DFT results

trigonal cesium mercury chloride CsHgCl3 [P3221, trigonal] / GGA-PBE / crystallographic density Dx: 4.12 g/cc / energy relative to competing phases: -5 meV per atom / cohesive energy (E_coh): 2.28 eV/atom
tetragonal Mn2BaGeAs [I4mm, tetragonal] / r²SCAN / formation energy from the elements: -0.7 eV/atom
tetragonal molybdenum chromium silicide MoCr2Si6 [I4/mmm, tetragonal], treated as non-magnetic / GGA-PBE / cell volume per atom: 13 Å3/atom
tetragonal AgPO3 [I-4m2, tetragonal] / GGA-PBE / crystallographic density Dx: 2.16 g/cc / cohesive energy (E_coh): 4.58 eV/atom
trigonal nickel cobalt selenide NiCoSe2 [P-3m1, trigonal] / r²SCAN / crystallographic density Dx: 6.90 g/cc / energy relative to competing phases: 66 meV per atom / cohesive energy (E_coh): 3.87 eV/atom
orthorhombic NbLiB2H [Pmmn, orthorhombic] / r²SCAN / net magnetization: 0.0 Bohr magnetons per atom
orthorhombic copper beryllium iodide CuBeI3 [C2221, orthorhombic] / r2SCAN+rVV10 / formation energy from the elements: -0.5 eV/atom
cubic barium osmium hydride Ba2OsH6 [Fm-3m, cubic] / r²SCAN / H Bader charge: -0.50 e
monoclinic Sr2SbTeI5 [C2/m, monoclinic] / r2SCAN+rVV10 / net magnetization: 0.0 Bohr magnetons per atom
orthorhombic barium manganese scandium oxide Ba2MnScO5 [Pnma, orthorhombic] / r2SCAN+U / formation energy from the elements: -3.0 eV/atom
rhombohedral SrSiB2O6 [R-3, rhombohedral] / GGA-PBE / cell volume per atom: 10 Å3/atom
tetragonal lithium yttrium nickel silicide Li4YNiSi3 [P4/nmm, tetragonal] / GGA-PBE / net magnetization: 0.0 Bohr magnetons per atom
tetragonal CrSClO4 [I-4m2, tetragonal] / a learned potential, harmonic, on a structure that the potential relaxed and DFT didn't / frequency of the softest zone-centre optic mode with a machine-learning interatomic potential (negative when imaginary): 42 cm^-1 / ω_max(Γ) (MLIP, no LO-TO splitting): 1127 cm^-1 / lowest phonon frequency at cell-doubling wavevectors from a machine-learning potential (negative if imaginary): 41 cm^-1 / maximum phonon frequency (machine-learning potential): 1230 cm^-1
Cd2Ni3F12 [R-3] / r2SCAN+U (remark: the magnetic order is undecided) / net magnetization: 0.2 Bohr magnetons per atom
NaCl-type RhH / GGA-PBE / crystallographic density Dx: 10.45 g/cc / energy relative to competing phases: 57 meV per atom / cohesive energy (E_coh): 3.94 eV/atom / electronic density of states at the Fermi level N(EF): 0.97 per eV per atom
half-Heusler ScNiSb [F-43m] / derived from r2SCAN and from the RPA on formation and cohesion (on PBE's orbitals) / formation energy correction (RPA): 0.01 eV/atom
triclinic Zn2B2O5 [P-1, triclinic] / r²SCAN / formation energy from the elements: -2.2 eV/atom
cubic K3SeF [Pm-3m, cubic] / r²SCAN / formation energy from the elements: -2.0 eV/atom
trigonal ScMn3O5H [P-3m1, trigonal] / r2SCAN+rVV10 / energy of the lowest non-ferromagnetic order relative to the ferromagnetic state: -269 meV per magnetic atom
zhangpeishanite (BaClF) / r2SCAN+rVV10 / shear modulus of elasticity: 22 GPa / E-modulus: 58 GPa
CsLa2CuS4 [C2/m] / r2SCAN+rVV10 / net magnetization: 0.0 Bohr magnetons per atom
InBr [Pm-3m] / HSE / calculated band gap: 1.4 eV [expt.: InBr (Cmcm): band gap 2.13 eV (single crystal, 2 K, wavelength-modulated absorption)]
orthorhombic vanadium oxide VO2 [Pbca, orthorhombic] / HSE / cell volume per atom: 10 Å3/atom [expt.: VO2 (P21/c): volume 9.79 Å³/atom (diffraction)]
trigonal cesium lithium scandium iodide Cs2LiScI6 [P-3m1, trigonal] / DD-r2SCANH with spin-orbit coupling / calculated band gap: 4.2 eV